Simulation summary

Calculations on monoclinic Al1 Co1 Cu1 (space group Pm) (under 2.5 GPa) with CHGNet 0.3.0 (machine-learned potential) yield a mean atomic volume of 12 Å³ per atom.
Calculations on hexagonal Ge1 Ni3 Pd3 Si2 (space group P-6) with SevenNet-l3i5 (machine-learned potential) yield a mean atomic volume of 13 Å³ per atom.
With GFN1-xTB (tight binding), we obtain for tetragonal C5 Si4 Sn1 (space group I-4) (under 6 GPa) a mean atomic volume of 11 Å³ per atom.
With GFN1-xTB (tight binding), we obtain for WSSe (space group P-3m1) a mean atomic volume of 18 Å³ per atom.
With MACE-MPA-0 (machine-learned potential), we obtain for BaTiO3 (space group Amm2) (+3% uniaxial strain along [100]) a mean atomic volume of 14 Å³ per atom. In the lab, unstrained BaTiO3 (Amm2) shows a volume of 12.85 Å³/atom (diffraction).
Calculations on trigonal Hf2 Mo1 N4 Nb1 (space group P3m1) with PET-OMat-S (machine-learned potential) yield a mean atomic volume of 11 Å³ per atom.
Calculations on CoFe2 (space group Fmmm) with PET-OMat-S (machine-learned potential) yield a mean atomic volume of 11 Å³ per atom.
With MACE-MPA-0 (machine-learned potential), we obtain for orthorhombic Ge1 Pt2 Si1 (space group Pmc2₁) a mean atomic volume of 16 Å³ per atom.
With PBE, we obtain for monoclinic Ge1 O4 Si1 (space group C2) (+1.5% uniaxial strain parallel to [100]) a mean atomic volume of 16 Å³ per atom.
Calculations on monoclinic C6 Ta1 Ti5 (space group C2/m) with PBE yield a mean atomic volume of 10 Å³ per atom.
With PET-MAD-S 1.6 (machine-learned potential), we obtain for monoclinic C1 N1 Nb1 Ta1 (space group Cm) (+1.2% uniaxial strain parallel to [100]) a mean atomic volume of 11 Å³ per atom.
Calculations on zinc blende SiSn with PET-MAD-S 1.6 (machine-learned potential) yield a mean atomic volume of 27 Å³ per atom.
With SevenNet-l3i5+D3(BJ) (machine-learned potential), we obtain for HfTi3O8 (space group Cm) (+1.2% biaxial strain in the (010) plane) a mean atomic volume of 13 Å³ per atom.
Calculations on tetragonal Bi2 Li1 P1 Zn4 (space group P4/mmm) (under 1.5 GPa) with PBEsol yield a mean atomic volume of 25 Å³ per atom.
Calculations on orthorhombic Ge1 O4 Sn1 (space group Cmmm) with PBE yield a mean atomic volume of 11 Å³ per atom.
Calculations on trigonal Ge1 O4 Ti1 (space group P312) (ε_biax = -0.5% in the (0001) plane) with r2SCAN yield a mean atomic volume of 21 Å³ per atom.